According to PBEsol, KBr2 (R-3m) (remark: without LO-TO splitting) has a maximum zone-center phonon frequency (no LO-TO splitting) of 228 cm^-1.

According to PET-MAD-S 1.6+D3(BJ) (machine-learned potential), LiGeP (P3m1) has a B_0 of 47 GPa.

At the PET-OMat-S (machine-learned potential) level, trigonal CoPdAg₂In (P3m1) shows a G_H of 18.55 GPa, a VRH Young's modulus of 52.00 GPa, an elastic tensor component C11 of 116.6 GPa, an elastic tensor component C12 of 87.54 GPa, an elastic tensor component C13 of 60.71 GPa and an elastic tensor component C33 of 141.4 GPa.

According to PET-MAD-S 1.6 (machine-learned potential), tetragonal PbHg₂MgTe₄ (I4̄) has an enthalpy of formation of -0.4 eV per atom.

According to r2SCAN-L, W3Ru5 (P-6m2) has a N(E) within ~0.2 eV of E_F of 0.915 states/eV per atom.

At the HSE06 level, trigonal Ta₂W₂MoN₅ (P3m1) (+2.4% uniaxial deformation along [0001], cell otherwise fixed) shows a calculated E_g of 0.0 eV.

At the HSE06 level, Ta2Mo3 (R-3m) shows an enthalpy of formation of -0.2 eV per atom.

At the LDA level, perite PbBiO₂Cl shows a calculated E_g (direct) of 1.909 eV. As measured, it has an optical gap of 2.45 eV (at an unstated temperature, by diffuse reflectance, on a powder).

At the r2SCAN level, rhombohedral Ca₂Rh₃Ni (R3̄m) ([11̄00] axis strained uniaxially by -2%) shows an average volume per atom of 17 Å³/atom.

At the r2SCANh+SOC level, rhombohedral ordered CdS₀.₆Se₀.₂Te₀.₂ (R3m) shows a calculated E_g (direct) of 0.458 eV.

According to HSE06+D3, 3R-GaSe ([11̄00] axis strained uniaxially by +1.6%) has an average volume per atom of 25 Å³/atom. In the lab, unstrained GaSe (P63/mmc) shows a volume of 24.24 Å³/atom (diffraction).

At the optB88-vdW level, rhombohedral Y₂MoAl₃ (R3̄m) shows a N(E) within ~0.2 eV of E_F of 0.779 states/eV per atom.

At the PBEsol level, TlSe-type InGaSe2 (I4/mcm) shows an average volume per atom of 25 Å³/atom.

At the MACE-MPA-0 (machine-learned potential) level, LaHf2Cd3In6 (C2/m) shows a softest optical mode frequency at q = 0 (negative if unstable) of 51.91 cm^-1.

According to PBEsol, orthorhombic Hf₂NiSi₂ (Immm) (in the unit cell of Hf₂PdSi₂) (remark: without LO-TO splitting) has a maximum zone-center phonon frequency (no LO-TO splitting) of 354 cm^-1.

At the r2SCAN+SOC level, trigonal MgYSiGe₂ (P3m1) shows a N(E) within ~0.2 eV of E_F of 0.288 states/eV per atom.